Computed values

PBEsol+DMFT predicts that PtTiGe in P21/m (constrained to the VPtGe lattice) has a largest persistent d-electron local moment in the paramagnet of 0.204 Bohr magnetons, a maximum short-time (τ = 0) d-shell moment of 1.642 Bohr magnetons and a mass enhancement m*/m of 1.182.

PET-OMat-S (machine-learned potential) predicts that SnGd4PTe2 in Imma (C2/m configuration, 62% heteroatomic pairs) has a compression modulus of 56 GPa.

DSH gives Au3LiNa2C6 in R32 a theoretical band-gap energy of 3.82 eV.

WC predicts that SnLa2SrO6 in R-3 has a mean atomic volume of 15.7 Å³/atom.

MACE-MPA-0 (machine-learned potential) gives Al4Ir3Pt in Im-3m an E_form of -0.92 eV atom⁻¹.

DFT-PBEsol predicts that Sc2O3 in R-3c has a static dielectric constant ε0 of 20.4. When Sc2O3 (Ia-3) is measured, the static permittivity is 14.

SCAN gives Fe4ScSrGe4 in C2/m a mean density of states in a window of roughly ±0.2 eV centred on EF of 0.486 states/eV per atom, a spin polarization around the Fermi energy of 31.32 % and a largest local spin magnetic moment μ_spin of 2.411 Bohr magnetons.

GFN1-xTB (tight binding) gives Ge3Si3C4 in R3m (at a pressure of 1 GPa) (remark: doubtful: it relaxed to a cell whose proportions differ from the given one's by over 8%) a mean atomic volume of 14.2 Å³/atom.